Simulation summary

At the r2SCAN50 level, a neutral H interstitial in Mn2O3 (space group Ia-3) (40-atom cell) shows a calculated maximum gap around the Fermi energy of 2.564 eV, a calculated E_gap (HOMO-LUMO) of 2.564 eV, a M_tot per cell of 63 Bohr magnetons and a maximum local spin moment of 3.641 Bohr magnetons. When Mn2O3 (Ia-3) is measured, the band gap is 1.4 eV (film, optical absorptance).
At the r2SCANh level, sulfur on the oxygen site in NaPdO₆I (space group P312) (16.7% S) shows a calculated maximum gap around the Fermi energy of 2.290 eV and a calculated E_gap (HOMO-LUMO) of 2.290 eV.
At the r2SCAN-L level, Cs₂LiAlCl₆ (space group P-3m1) shows a calculated maximum gap around the Fermi energy of 5.119 eV and a calculated E_gap (HOMO-LUMO) of 5.119 eV.
According to HSE, RbCa₂Cl₅ (space group Immm) has a calculated maximum gap around the Fermi energy of 6.150 eV and a calculated E_gap (HOMO-LUMO) of 6.150 eV.